Formula; Symmetry; System; Functional; Remark; Calculated band gap [eV]; measured
tetragonal Cr3Re4 intermetallic; #139; +2.25% shear, axes [100] and [001]; MGGAC; -; 0.0; -
YIn3B4O12; R32; at 16 GPa; MS0; -; 4.7; -
Ruddlesden–Popper K2SrTa2O7; -; -2% strain applied along the [110] axis; PBEsol; -; 2.1; K2SrTa2O7 (I4/mmm): optical gap 3.8 eV (roughly, at an unstated temperature, by diffuse reflectance, on a powder)
monoclinic barium strontium calcium oxide BaSrCa4O6; #12; -; GW (G₀W₀@HSE06); -; 5.1; -
tetragonal BeHgSiSe4; #82; same cell size and shape as BeHgGeSe4; revM11; -; 6.4; -
orthorhombic GeAsSe; #52; +2.25% biaxial strain parallel to (001); BLYP+D3(BJ); -; 1.3; -
monoclinic CsTaAs2O8; #12; -0.5% biaxial strain parallel to (010); PBEsol; -; 3.0; -
monoclinic Cu7Sn3 intermetallic; #12; +3% strain applied along the [001] axis; HSE06; -; 0.0; -
hexagonal scandium indium tin carbide Sc4InSnC2; #187; same cell size and shape as Ti4InSnC2; r²SCAN+SOC; -; 0.0; -
Rh2CuAl; P2/m; -; OFR2; -; 0.0; -
InGaAl2BAs5; Cm; -; HSE06; -; 1.2; -
triclinic C17H22B10; #2; -; rVV10; -; 1.9; -
tetragonal bismuth iron scandium oxide Bi2FeScO6; #123; same cell size and shape as Bi2FeAlO6; HSE06; doubtful; 0.7; -
A15 Nb3Si; #223; +2.4% strain applied along the [001] axis; rSCAN; -; 0.0; unstrained Nb3Si (Pm-3n): band gap 0 eV (a metal, no gap)
IrMn8; I4/mmm; on the lattice of IrNi8; HSEsol; -; 0.0; -
W2CoPtNi2; P4mm; -; v2-sregTM; -; 0.0; -
Li2TlGaSe4; I-42m; -; HSE06; -; 1.6; -
hexagonal BaCaSbH; #186; -; PBEsol; -; 1.5; -
tetragonal AuGaGeSe4; #82; -; HSE06; -; 1.6; -
C2H4N2S2; P21/c; at 1 GPa; GW (G₀W₀@r²SCAN); -; 4.0; -
A15 V3Au; -; -; HSE03; -; 0.0; band gap 0 eV (A15, a metal, no gap)
tetragonal Zr3Au2In intermetallic; #123; -1% strain applied along the [001] axis; r²SCAN-L; -; 0.0; -
trigonal ordered Sr0.25Ca0.75Cu; #156; -; BEEF-vdW; -; 0.0; -
orthorhombic SrPtSn2 intermetallic; #63; -; PBEsol; -; 0.0; -